{"formula": "ScInGa2O6", "sg": "No. 146", "case": "under 6 GPa pressure", "xc": "GGA-PBEsol", "calculated Eg (direct) [eV]": 3.193}
{"formula": "AsF5", "sg": "No. 87", "case": "under 0.5 GPa pressure", "xc": "HSE06@PBE", "calculated Eg (direct) [eV]": 6.157}
{"formula": "B-Ta2O5", "sg": "No. 15", "case": "+2.25% (010) biaxial strain, out-of-plane dimension fixed", "xc": "GGA-PBEsol", "calculated Eg (direct) [eV]": 3.074, "experiment": "unstrained Ta2O5 (Amm2): band gap = 4.0 eV (powder, diffuse reflectance)"}
{"formula": "Na2TaNbO6", "sg": "R3", "xc": "PBE0@PBE", "calculated Eg (direct) [eV]": 5.246}